According to PBEsol, CdAuNa₄ [I422, tetragonal] has a volume of 27 Å³ per atom.
According to an independent-particle absorption spectrum (r²SCAN, shifted to HSE06's gap), AuCsSe [Cmcm, orthorhombic] (remark: by direct transitions alone, 0.37 eV above the indirect gap) has a photon energy at which absorption reaches 1 per μm of 2.97 eV.
At the r²SCAN+D4 level, ordered Hg₀.₅Cd₀.₅O [C2/m, monoclinic] shows a net magnetic moment of 0.0 μB per atom.
At the r2SCAN level, SnHf₂B₃ [P-6m2, hexagonal] shows a net magnetic moment of 0.0 μB per atom.
According to r2SCAN, YCaSi₄ [I-4m2, tetragonal] has a volume of 20 Å³ per atom.
At the r2SCAN level, IrThSi [I4₁md, tetragonal] shows a net magnetic moment of 0.0 μB per atom.
At the Boltzmann transport with scattering in proportion to the density of states (r²SCAN's bands fitted to HSE06's, with spin-orbit coupling) level, RuCa₂H₄ [I4/mmm, tetragonal] (temperature: 600, bands: hse06) shows a Seebeck coefficient without doping at 600 K, with scattering in proportion to the density of states of -141 μV/K.
At the r2SCAN level, Ag₂Th [P6/mmm, hexagonal] shows a density of 10.83 g/cm³, a cohesive energy of 4.05 eV/atom and a states at Fermi level of 0.46 per eV per atom.
According to G0W0 with the Wannier-Mott model (from r²SCAN), Ag₂Ba₂Te₃ [R-3m, rhombohedral] has an energy of the lowest direct exciton by G0W0 and the Bethe-Salpeter equation of 2.30 eV.
According to r2SCAN, CsIn6Sn [R-3m] has a density of 5.74 g/cm³, a cohesive energy of 2.43 eV/atom and a states at Fermi level of 0.319 per eV per atom.
According to r²SCAN+rVV10, InBaGe₅ [Cmc2₁, orthorhombic] has a density of 6.06 g/cm³, an energy above competing phases of 50 meV/atom, a cohesive energy of 3.85 eV/atom and a states at Fermi level of 0.20 per eV per atom.
According to r2SCAN, Sc₂Cu₂Ba₃O₅S₂ [I4/mmm, tetragonal] has a static dielectric constant of 22.
At the HSE06 level, TlGa3O6 [Cm] shows a calculated least direct gap of 2.67 eV, a density of 7.17 g/cm³ and an energy above competing phases of 56 meV/atom.
According to r2SCAN, Cs₂P₃ [Fmmm, orthorhombic] has a mean electron effective mass of 0.67 electron masses.
According to r²SCAN, at 300 K with vibrations, AlReW [P4/nmm, tetragonal] has a volume at 300 K with vibrations by r2SCAN of 14.92 Å³ per atom.
At the r²SCAN+rVV10 level, SnCs₂Sb₂ [Ibam, orthorhombic] shows a density of 4.49 g/cm³, an energy above competing phases of -3 meV/atom and a cohesive energy of 2.65 eV/atom.
At the r2SCAN level, zinc molybdate [Fd-3m, cubic] shows a static dielectric constant of 9. As measured, ZnMoO4 (P-1) has a static permittivity of 8.67 (ceramic, microwave frequency).
At the HSE06 level, Zn₄NaAs₃ [R-3m, rhombohedral] shows a calculated least direct gap of 0.80 eV.
According to r²SCAN+rVV10, TaTlBr₅Cl₃ [P1, triclinic] has a static dielectric constant of 27.
At the r²SCAN+rVV10 level, Ti₈CaBa₇O₂₄ [R3m, rhombohedral] shows a formation energy of -3.5 eV per atom.
According to r²SCAN+D4, NbSCl [P-3m1, trigonal] has a calculated least direct gap of 0.77 eV.
At the r2SCAN level, SnGa₄Hg₃Ac₂ [P-4m2, tetragonal] shows a formation energy of -0.5 eV per atom.
At the r2SCAN level, TaSm₃O₇ [C222₁, orthorhombic] (temperature: 300) shows a lattice thermal conductivity in its best direction at 300 K by the Boltzmann equation in r2SCAN of 4.16 W/(m K), a mean lattice thermal conductivity with one isotope of each element at 300 K by the Boltzmann equation in r2SCAN of 3.03 W/(m K), a share of the heat-carrying phonons' scattering that is by four-phonon collisions at 300 K by the Boltzmann equation in r2SCAN of 16 % and a free path beyond which half of the heat is carried at 300 K by the Boltzmann equation in r2SCAN of 34.4 nm.
According to r2SCAN, cerium(IV) germanate [I4₁/amd, tetragonal] has an electronic permittivity of 5.35, a lowest optical vibration at Γ of 95 cm⁻¹, a highest vibration at Γ, with the longitudinal shift of 827 cm⁻¹ and a mean frequency of the polar vibrations of 204 cm⁻¹.
According to r2SCAN, HgGaSe [P3m1] has a volume of 28 Å³ per atom.
At the r²SCAN+rVV10 level, Zn2SiO4 [R-3] shows a volume of 12 Å³ per atom. As measured, Zn2SiO4 (R-3) has a volume of 12.46 Å³/atom (diffraction).
According to PBEsol with the coupling to phonons, CuLaSi₃ [I4mm, tetragonal] has a Sommerfeld coefficient γ of 7.75 mJ/(mol K²).
At the r2SCAN level, Zr₈P₇ [Fm-3m, cubic] shows a net magnetic moment of 0.0 μB per atom.
According to r²SCAN, of the electrons alone, at long wavelengths, layered lithium cobalt oxide [R-3m, rhombohedral] has a refractive index of 2.449 and a birefringence of 0.697.
According to r2SCAN, BiTl₂Na [Fm-3m, cubic] has a width of the hyperbolic range of photon energy of 0.00 eV, a chroma C* of 7, a lightness L* of 82, a redness a* of -1, a yellowness b* of -7 and a least plasma energy over polarisations of 1.71 eV.
According to BEEF-vdW, Cu₈Li₁₅Ge₆ [R-3m, rhombohedral] has a density of 4.40 g/cm³ and a states at Fermi level of 0.30 per eV per atom.
At the r²SCAN+rVV10 level, Sn₅S₂Br₆ [C2/m, monoclinic] shows a density-of-states mass of the electrons of 0.87 mₑ, an electron mass in the lightest direction of 0.25 mₑ, an electron mass in the heaviest direction of 28.17 mₑ, an electrons' distance to the next band at their edge of 0.75 eV, a density-of-states mass of the holes of 3.09 mₑ and a hole mass in the lightest direction of 0.55 mₑ.